Simulation summary

Sc2MgZnAl2O8 (space group Imm2) by LDA -> formation energy -3.3 eV atom⁻¹
SnHfS2Te2 (space group Pm, No. 6), 2D sheet, 1-layer slab by PBE+D3(BJ) -> formation energy -0.6 eV atom⁻¹
cuprite cuprous oxide, (111)-oriented surface, 9.7 Å thick by r2SCAN -> ionization potential (IP) 4.8 eV [expt.: ionisation energy = 5.78 eV ((111) face, 90 K, 6 eV laser photoemission)]
In4Se3S (space group P3m1), Hg substituting for In (site 3 of 4), 1 in 16 by PBEsol+D3(BJ) (remark: doubtful: a missing or small moment may come from starting with too little spin, or none) -> cell spin magnetic moment 0.000 μB, max. atomic spin moment m_s 0.000 μB
Cu3MgCd2P4 (space group P-42m) by PBEsol (remark: doubtful: the cell and its end members may not have kept one structure) -> Cu3Cd3P4–Cu3Mg3P4 mixing energy (P-43m endmembers as reference) 3.153 meV atom⁻¹
Sb4Se3Te3 (space group Pm), sheet, 3 layers by HSE06 -> theoretical minimum direct band gap 0.411 eV
Ta2PdS3Te3, 2D sheet by PBE (remark: doubtful) -> work function Φ 5.0 eV
MoZrN2 (space group P3m1, No. 156), Hf at the Zr position, substituted fraction x = 1/9 by PET-OMat-S (machine-learned potential) -> substitution energy E_sub 0.0 eV
Lu2O3 (lutetium oxide), slab cut parallel to the (0001) plane, thickness ≈ 12 Å by PBE -> electron affinity 2.8 eV
beta-Si3N4 (space group P63/m), neutral Si vacancy, 42-atom cell by PBEsol -> mean outward relaxation of the nearest neighbours around the defect 0.094 Å, largest atomic shift in the host crystal 0.182 Å
2H-molybdenum ditelluride (space group P6_3/mmc, No. 194) by LDA -> V/N 24 Å³/atom [expt.: volume = 24.96 Å³/atom (diffraction)]
1T-tin diselenide, 2D sheet, layer count 3 by HSEsol -> electron affinity 5.2 eV [expt.: SnSe2 (P-3m1): electron affinity = 5.18 eV (n-type)]
CoSi (cobalt monosilicide) (space group R3, No. 146), biaxially strained by +1.6% in the (111) plane by PBEsol -> a-axis lattice constant 6.302 Å, unit-cell parameter c 7.512 Å
GaAlIn2P2As2 (space group Fmm2, No. 42) by r2SCAN -> bulk modulus K 71 GPa
pyrite-type PtP2 (space group Pa-3), (001) surface, 5.7 Å film by PBEsol -> average distance from each atom to its closest neighbor 2.210 Å, slab thickness between the outermost nuclei 3.926 Å, closest atom–atom distance 2.153 Å
PtHfS2Te2 (space group Pm, No. 6) by PBE+D3(BJ) -> mean interlayer distance 6.012 Å